DFT results

crystal & space group & theory & remark & result & experiment \\
\hline
Lu1 Sb2 Te2 Y3 & Cm & optB88-vdW & doubtful: it includes the strain energy of another functional's geometry & energy of formation -1.3 eV per atom & - \\
monoclinic WP$_{2}$ & C2/m, no. 12 & PET-OMAD-S (machine-learned potential) & - & shear modulus (Hill average) 105.2 GPa; Young's modulus (Hill average) 266.0 GPa; Poisson's ratio (Hill average) 0.264; longitudinal speed of sound in a polycrystal 5.908 km/s; transverse speed of sound in a polycrystal 3.347 km/s; elastic Debye temperature 454.6 K & WP2 (orthorhombic Cmc2_1, Cmc21): Debye temperature = 564 K (single crystal, calorimetric, heat capacity) \\
LaScGa2 & Fm-3m & HSE & doubtful: it includes the strain energy of another functional's geometry & energy of formation -0.6 eV per atom & - \\
Sn3Ge3SeSTe4 & Cm & PBE0 & - & volume 29 Å³ per atom & - \\
monoclinic TaWCu$_{2}$ & Pm, no. 6 & EAM (force field) & - & lowest optical phonon at the zone centre (negative if imaginary) 66.66 cm⁻¹ & - \\
tetragonal RbYF$_{4}$ & P4/mmm, no. 123 & evGW0@PBEsol & - & calculated band gap 9.8 eV & - \\
tetragonal W$_{2}$NbSb & P4$_{2}$/mmc, no. 131 & HSE & - & density of states within about 0.2 eV of the Fermi level 0.426 states/eV per atom & - \\
orthorhombic Cd$_{2}$SnS$_{3}$ & Immm, no. 71 & HSE & - & volume 22 Å³ per atom & - \\